Simulation summary

Within revPBE, BaSrMg4As4 (P-3m1) is found to have a calculated minimum direct band gap of 1.481 eV.

Within GW (G0W0@PBE), YAlO3 (I4/mcm) is found to have a calculated minimum direct band gap of 5.551 eV.

KLaHfTiO6 (F-43m) (3 GPa) was studied in r²SCAN+rVV10, where its calculated minimum direct band gap equals 2.869 eV.

Zn2GaAl3O8 (Cm) (biaxial ε_∥ = +0.75%, (001) plane) was studied in PBEsol+D3(BJ), where its calculated minimum direct band gap equals 2.152 eV.

Within GW (G0W0@LDA), WS2 (P6_3/mmc) (2 GPa) (remark: doubtful: the k-points may have missed a band edge, or a crossing of bands) is found to have a calculated minimum direct band gap of 2.460 eV. In experiments on WS2 (P63/mmc) at ambient pressure, the smallest direct gap is 1.97 eV (spectroscopic ellipsometry).

Within r2SCAN meta-GGA, Mo2Se3Te (P3m1) (+1.2% axial strain in the [11-20] direction) is found to have a calculated minimum direct band gap of 1.112 eV. When Mo2Se3Te (alloy, P63/mmc) is measured, the optical gap is 1.42 eV (1 layer, photoluminescence peak).

Sn5S9Se (P3m1) was studied in HSE06@PBE, where its calculated minimum direct band gap equals 1.929 eV.

Within HSE06 hybrid DFT, Ge3Si (P-3m1) (+0.8% axial strain in the [0001] direction) is found to have a calculated minimum direct band gap of 0.912 eV.

Within HSE06@PBE, SiC (Imm2) is found to have a calculated minimum direct band gap of 1.794 eV. In experiments on SiC (3C, F-43m), the smallest direct gap is 6.0 eV (298 K).

Mg2Zn3O5 (R3m) was studied in DFT (PBEsol), where its calculated minimum direct band gap equals 1.276 eV. When Zn0.6Mg0.4O (alloy, wurtzite, P63mc) is measured, the optical gap is 4.35 eV (film, 298 K, direct-gap plot, excitonic edge, barrier layer, optical transmittance).

Na3AlSiSe (Ima2) was studied in HSE06@PBE, where its calculated minimum direct band gap equals 1.470 eV.

Within PBE0@PBE, CdS (P6_3mc) (3 GPa) is found to have a calculated minimum direct band gap of 2.746 eV. In the lab, CdS (F-43m) at ambient pressure shows a band gap of 2.5 eV.